Simulation summary

compound & symmetry & system & method & remark & result & lab value \\
\hline
YNbO4 & P21 & - & DFT (PBEsol) & - & reciprocal of the direction-averaged inverse hole effective mass 1.749 m0 & - \\
HfTa2Nb4N7 & C2/m & - & DFT (PBEsol) & doubtful: it includes the strain energy of another functional's geometry & formation energy -1.28 eV per atom & - \\
Th2Cu & I4/mcm & - & r²SCAN+SOC & doubtful & DOS near EF (about ±0.2 eV) 1.073 states/eV per atom & - \\
tetragonal BaTiO3 & P4mm & under biaxial strain of +1.5% in the (001) plane, other dimensions fixed & rigid-ion Morse (force field) & doubtful & lowest zone-center optical phonon frequency (negative if imaginary) 182.5 1/cm & - \\
HgZnSe2 & P3m1 & -0.8% (10-10) biaxial strain & MACE-MPA-0 (machine-learned potential) & - & strain energy 0.813 meV per atom; average of the two in-plane principal stresses (tension taken as positive) -0.599 GPa & - \\
Zn2PbGeO6 & R3 & - & DFT (PBEsol) & - & formation energy -1.37 eV per atom & - \\
Tb4Ru6CoGe6 & Im-3m & - & DFT (PBE) & - & lattice parameter a 8.366 Å & - \\
Sr2PdO3 & Immm & +2% uniaxial strain along [001] & DFT (PBEsol) & - & mean atomic volume 15.0 Å³/atom & unstrained Sr2PdO3 (Immm): volume = 15.10 Å³/atom (diffraction) \\
TiO2 & P3121 & +1.5% uniaxial strain along [0001] & DFT-LDA & doubtful: it includes the strain energy of another functional's geometry & strain energy 1.990 meV per atom & - \\
WO3 & P4/nmm & -3% (110) biaxial strain & DFT (PBEsol) & - & strain energy 45.84 meV per atom; average of the two in-plane principal stresses (tension taken as positive) -19.42 GPa & - \\
La2NiTiO6 & P4/mmm & - & AM05 & doubtful & largest on-site spin moment 0.044 μB & La2NiTiO6 (P21/c): ordered moment = 2.05 μB (for Ni, 1.5 K, neutron powder diffraction) \\
Sn2GeSiO8 & Cmmm & +1.5% strain along [010], no Poisson relaxation & DFT (PBEsol) & - & mean nearest-neighbour (NN) spacing 1.869 Å; shortest bond length from Sn to its first coordination sphere 2.023 Å; d_max from Sn to its first coordination shell 2.114 Å & - \\
chalcopyrite-type ZnSiP2 & - & - & CHGNet 0.3.0 (machine-learned potential) & - & mean atomic volume 19.3 Å³/atom & - \\
MnB4 & Immm & spins alternating (001) planes & DFT (PBE) & doubtful: it includes the strain energy of another functional's geometry & energy relative to the FM-initialized state -6.98 meV per Mn atom & - \\
PbTiO3 & R3m & - & DFT (PBE) & - & static dielectric constant κ 149.4 & PbTiO3 (P4mm): static permittivity = 200 (ceramic, approximate) \\
ScYO3 & P3m1 & - & MS2 & - & mean atomic volume 12.3 Å³/atom & - \\
HfNb3N4 & C2/c & - & PW91 & doubtful: it includes the strain energy of another functional's geometry & energy per atom referenced to the Imm2 atomic arrangement -5.957 meV per atom & - \\
tetragonal Ta5Si3 & - & initial structure: Fmmm & DFT (PBE) & doubtful: it includes the strain energy of another functional's geometry & formation energy -0.60 eV per atom & formation enthalpy = -76 kcal/mol (298 K) \\
Al3P2As & P3m1 & - & PBEsol+D3 & - & reciprocal of the direction-averaged inverse hole effective mass 0.310 m0; Voigt–Reuss–Hill shear modulus 43.03 GPa; Young's modulus (Voigt–Reuss–Hill average) 110.3 GPa; elastic tensor component C11 150.7 GPa; elastic tensor component C12 55.96 GPa & - \\
RuCoAl2 & P4/mmm & - & MACE-MPA-0 (machine-learned potential) & - & formation energy -0.65 eV per atom & - \\
In2NSb & P4/mmm & - & PET-MAD-S 1.6 (machine-learned potential) & - & formation energy 0.75 eV per atom & - \\
MgZnO2 & R-3m & uniaxial strain ∥ [0001]: -1% & GW (G0W0 from PBE) & - & computed band gap 4.60 eV & Mg0.5Zn0.5O (alloy): band gap = 4.5 eV (film) \\
Co6PtNi & P-6m2 & - & EAM (force field) & - & mean atomic volume 11.4 Å³/atom & - \\
rock-salt ZnO & Fm-3m & - & rev-vdW-DF2 & - & bulk modulus B 174 GPa & bulk modulus = 191 GPa (powder, 300 K, X-ray P-V-T Birch-Murnaghan fit) \\